Simulation summary

PET-OMAD-S (machine-learned potential) run on Ag5Sr (P6/mmm, No. 191) finished: V/N = 20.8 Å³/atom; vs observed: volume = 21.29 Å³/atom (diffraction)
PET-OMat-S (machine-learned potential) run on Sn2CuAg5 (Pm, No. 6), ε_[100] = -0.5%, uniaxial finished: V/N = 18.7 Å³/atom
SevenNet-l3i5 (machine-learned potential) run on Co8TaTi3 (R3m, No. 160) finished: V/N = 12.3 Å³/atom
DFT-r2SCAN run on InAu2Sb (P2_1/m, No. 11) finished: V/N = 22.5 Å³/atom